DFT results

defect chalcopyrite MnGa₂S₄ by PBEsol => calculated maximum bandgap in the neighbourhood of the Fermi energy 1.139 eV, calculated energy separation between the highest filled and lowest empty states 1.139 eV [experiment: band gap = 3.75 eV (single crystal, along c, spectroscopic ellipsometry)]
CsI₃ [Pnma] by HSEsol (remark: doubtful) => calculated maximum bandgap in the neighbourhood of the Fermi energy 2.716 eV [experiment: band gap = 1.79 eV (single crystal)]